First-principles data

PBE+D3(BJ) run on In2SeS [P-3m1] finished: lattice constant a = 3.956 Å, c = 16.46 Å
PBE run on NbMoAl6 [P4/mmm, No. 123] finished: lattice constant a = 3.833 Å, c = 8.498 Å
PBEsol run on HgZn3S2Te2 [P3m1, No. 156] finished: lattice constant a = 4.132 Å, c = 27.14 Å
PBE run on ordered In0.5Ga0.5Se, free-standing 2D crystal finished: lattice constant a = 3.949 Å, unit-cell parameter b = 6.869 Å, average nearest-neighbor distance = 2.550 Å, height difference Δz between the highest and lowest atoms = 5.318 Å, average distance between Ga and its 4 nearest neighbours = 2.521 Å
PBEsol run on hexagonal-diamond Ge finished: lattice constant a = 4.006 Å, c = 6.604 Å, volumetric mass density = 5.257 g/cc, average nearest-neighbor distance = 2.457 Å, shortest distance between non-H atoms = 2.457 Å [expt.: Ge (P63/mmc): a = 3.986, c = 6.577 Å (nanostructure, synchrotron X-ray diffraction); Ge (cubic, Fd-3m): density = 5.323 g/cm³ (298 K)]
r²SCAN run on Ga2AlAs2Sb [P3m1], Te substituting for As (next to 3 Al and 1 Ga), 1 in 8 finished: lattice constant a = 4.173 Å, c = 10.18 Å, average distance from the dopant site to its 4 nearest neighbors = 2.748 Å, atomic volume change ΔΩ/Ω_0 = 3.275 %
PBEsol run on ordered Ta0.5Nb0.5C [C2/m, No. 12] finished: lattice constant a = 10.42 Å, unit-cell parameter b = 3.142 Å, c = 5.447 Å, volumetric mass density = 11.26 g/cc, average nearest-neighbor distance = 2.216 Å, lattice angle β of the conventional cell = 100.0 °
PBE run on Ta3AlC2 [P63/mmc], Fe substituting for Al, 16.7% Fe finished: lattice constant a = 3.108 Å, c = 19.19 Å, average distance from the dopant site to its 12 nearest neighbors = 2.977 Å, atomic volume change ΔΩ/Ω_0 = -0.074 %